DFT (PBEsol) gives trigonal Nb3TiSi2Sn2 (space group P-3m1) (P-3m1 ordering, 20% unlike pairs) an energy of formation of -0.31 eV per atom.
DFT (PBEsol) predicts that orthorhombic NbCoNi (space group Cmcm) (remark: without LO-TO splitting) has a top optical phonon of 323 cm⁻¹.
DFT (PBEsol) predicts that Pb3Mg3S2Se4 (space group P-3m1) has an energy of formation of -0.88 eV per atom.
DFT (PBEsol) gives rutile-type ruthenia (-1% (001) biaxial strain) a volume of 10.2 Å³ per atom. Measurements on unstrained RuO2 (P42/mnm) find a volume of 10.45 Å³/atom (diffraction).